Simulation summary

When rock-salt ScP (space group Fm-3m) is calculated with r2SCAN, the atomic volume is 19 Å³/atom. Experiment gives it a volume of 18.74 Å³/atom (diffraction).